When AgHg<sub>2</sub>InSe<sub>4</sub> (I-42m) ((001)-plane biaxial strain: -2%) is calculated with DFT (LDA), the atomic volume is 26.9 A^3/atom.

When Rb<sub>2</sub>CdF<sub>2</sub>I<sub>2</sub> (I4/mmm) ((001)-plane biaxial strain: -0.5%) is calculated with SevenNet-0+D3(BJ) (machine-learned potential), the atomic volume is 28.4 A^3/atom.

We ran DFT-PBEsol on monoclinic Ge3SSeTe (Cm) and found that its atomic volume is 22.5 A^3/atom.

When CaMg<sub>3</sub>H<sub>4</sub>N<sub>4</sub> (P2) is calculated with PBEsol+D3(BJ), the atomic volume is 9.9 A^3/atom.

When InAl3P3As (P3m1) is calculated with MACE-MPA-0 (machine-learned potential), the atomic volume is 22.8 A^3/atom.

When ordered CaAs<sub>0.25</sub>P<sub>2.75</sub> (P1) ((100)-plane biaxial strain: -2%) is calculated with MACE-MPA-0 (machine-learned potential), the atomic volume is 22.2 A^3/atom.

We ran DFT (r2SCAN) on MgIn<sub>2</sub>SiN<sub>4</sub> (I-42m) and found that its atomic volume is 12.9 A^3/atom.

When Cd<sub>2</sub>SnSiP<sub>4</sub> (I-4) ((110)-plane biaxial strain: -2.4%) is calculated with PET-OMat-S (machine-learned potential), the atomic volume is 23.2 A^3/atom.

When ordered Cd<sub>0.6</sub>Zn<sub>0.4</sub>Te (R3m) (+3% uniaxial strain parallel to [11-20]) is calculated with HSEsol, the atomic volume is 31.8 A^3/atom.

We ran PET-OMat-S (machine-learned potential) on Nd<sub>2</sub>PtCu (Amm2) and found that its atomic volume is 24.2 A^3/atom.

We ran SG4 on LaPt<sub>3</sub>Al<sub>2</sub> (P6/mmm) and found that its atomic volume is 17.8 A^3/atom.

We ran SevenNet-l3i5+D3(BJ) (machine-learned potential) on dehydroxylated pyrophyllite (Al<sub>2</sub>Si<sub>4</sub>O<sub>11</sub>) (-0.75% uniaxial strain parallel to [010]) and found that its atomic volume is 13.1 A^3/atom. Experimentally, unstrained Al2Si4O11 (P-1) has a volume of 13.02 Å³/atom (diffraction).